First-principles data

When TiMo3N4 (P-6m2) (+1.6% uniaxial strain along [11-20]) is calculated with DFT-PBEsol, the density of states N(E) averaged over approximately EF ± 0.2 eV is 0.452 states/eV per atom, the strain energy is 3.818 meV atom⁻¹ and the stress along the uniaxial loading direction (positive for tension) is 7.854 GPa.
We ran DFT-PBE on AlRe3 intermetallic (R-3m) and found that its density of states N(E) averaged over approximately EF ± 0.2 eV is 0.724 states/eV per atom and its ⟨vF⟩ is 4.742 10⁵ m/s.
When Nb3Hf2CN4 (Cm) (applied [001]–[010] shear of +1.5%) is calculated with optB88-vdW, the density of states N(E) averaged over approximately EF ± 0.2 eV is 0.368 states/eV per atom.
When Fe5Co2 (Fmmm) (+1.2% biaxial strain in the (001) plane) is calculated with DFT-PBE, the density of states N(E) averaged over approximately EF ± 0.2 eV is 0.813 states/eV per atom, the spin polarisation of the electronic states near the Fermi level is -19.63 %, the maximum site-projected spin moment is 2.666 μ_B, the strain energy is 3.166 meV atom⁻¹ and the mean biaxial stress (tension positive) is 3.719 GPa.
We ran SCAN on 1T-PtSe2 (P-3m1) and found that its density of states N(E) averaged over approximately EF ± 0.2 eV is 0.165 states/eV per atom.
When CuPb2O2Cl2 (I4/mmm) (cell parameters taken from Ca2CuO2Cl2) is calculated with LDA+U, the density of states N(E) averaged over approximately EF ± 0.2 eV is 0.122 states/eV per atom.
We ran r²SCAN+rVV10 on BaCaVO4 (I4mm) and found that its density of states N(E) averaged over approximately EF ± 0.2 eV is 0.331 states/eV per atom, its spin polarisation of the electronic states near the Fermi level is 91.74 % and its maximum site-projected spin moment is 0.956 μ_B.
We ran AM05 on PtCoGeSi (Pmc21) (-1.5% uniaxial strain along [100]) and found that its density of states N(E) averaged over approximately EF ± 0.2 eV is 0.285 states/eV per atom.
When Mn3Co3Sn2 (P-4m2) (-2.4% biaxial strain in the (001) plane, other dimensions held) is calculated with rSCAN, the density of states N(E) averaged over approximately EF ± 0.2 eV is 0.596 states/eV per atom, the spin polarisation of the electronic states near the Fermi level is -17.56 % and the maximum site-projected spin moment is 3.325 μ_B.
When vanadium platinum telluride (VPtTe4) (P2/m) is calculated with vdW-DF-cx, the density of states N(E) averaged over approximately EF ± 0.2 eV is 0.611 states/eV per atom, the spin polarisation of the electronic states near the Fermi level is 47.26 % and the maximum site-projected spin moment is 1.567 μ_B.
When ordered W0.5Mo0.5C (Pmm2) (uniaxially strained by +1.6% along [010]) is calculated with PW91, the density of states N(E) averaged over approximately EF ± 0.2 eV is 0.188 states/eV per atom and the ⟨vF⟩ is 4.814 10⁵ m/s.
We ran revTPSS on hafnium tungsten nitride (HfWN2) (P-6m2) and found that its density of states N(E) averaged over approximately EF ± 0.2 eV is 0.162 states/eV per atom and its ⟨vF⟩ is 2.684 10⁵ m/s.
When tungsten molybdenum silicide (W2MoSi6) (C2/m) is calculated with r²SCAN+SOC, the density of states N(E) averaged over approximately EF ± 0.2 eV is 0.071 states/eV per atom.
When a sheet of Re2SSe3 is calculated with DFT (LDA), the density of states N(E) averaged over approximately EF ± 0.2 eV is 0.231 states/eV per atom.
When ScRuCd2 (Fm-3m) (on the lattice of ScRuGa2) is calculated with DFT (r2SCAN), the density of states N(E) averaged over approximately EF ± 0.2 eV is 0.947 states/eV per atom and the ⟨vF⟩ is 3.694 10⁵ m/s.
We ran DFT-PBE on Ti2CSi (R-3m) and found that its density of states N(E) averaged over approximately EF ± 0.2 eV is 0.489 states/eV per atom and its ⟨vF⟩ is 3.963 10⁵ m/s.
We ran DFT-PBEsol on YPdIn (F-43m) and found that its density of states N(E) averaged over approximately EF ± 0.2 eV is 1.434 states/eV per atom and its ⟨vF⟩ is 2.661 10⁵ m/s.
We ran DFT-PBE on B2 MnNi (Pm-3m) (under 1.5 GPa pressure) and found that its density of states N(E) averaged over approximately EF ± 0.2 eV is 0.762 states/eV per atom, its ⟨vF⟩ is 3.552 10⁵ m/s, its spin polarisation of the electronic states near the Fermi level is -59.86 % and its maximum site-projected spin moment is 3.513 μ_B.
We ran DFT (LDA) on chromium selenide (Cr2Se3) (R-3) (uniaxially strained by +1.5% along [0001]) and found that its density of states N(E) averaged over approximately EF ± 0.2 eV is 0.178 states/eV per atom and its maximum site-projected spin moment is 2.957 μ_B. When unstrained Cr2Se3 (R-3) is measured, the ordered moment is 2.6 μB (for Cr, 6.5 K, quoted from the magnetic structure study of Adachi et al.).
We ran LDA (VWN) on Se (C2/m) (remark: doubtful) and found that its density of states N(E) averaged over approximately EF ± 0.2 eV is 0.185 states/eV per atom.
When FeCo3 (Cmmm) is calculated with BLYP, the density of states N(E) averaged over approximately EF ± 0.2 eV is 1.061 states/eV per atom, the ⟨vF⟩ is 2.924 10⁵ m/s, the spin polarisation of the electronic states near the Fermi level is -71.06 % and the maximum site-projected spin moment is 2.550 μ_B.
We ran DFT (r2SCAN) on CsCl-type AuLi (Pm-3m) ((111) in-plane biaxial strain of +3%, no out-of-plane cell relaxation) and found that its density of states N(E) averaged over approximately EF ± 0.2 eV is 0.215 states/eV per atom, its ⟨vF⟩ is 11.56 10⁵ m/s and its mean biaxial stress (tension positive) is 3.670 GPa.
When ordered Ge0.25Si0.75C (Cm) ((001) plane strained biaxially by +2%) is calculated with GFN1-xTB (tight binding), the density of states N(E) averaged over approximately EF ± 0.2 eV is 0.169 states/eV per atom, the strain energy is 8.361 meV atom⁻¹ and the mean biaxial stress (tension positive) is 5.543 GPa.
We ran DFT-PBEsol on alpha-MoSi2 (I4/mmm) (-2.4% uniaxial strain along [001]) and found that its density of states N(E) averaged over approximately EF ± 0.2 eV is 0.080 states/eV per atom.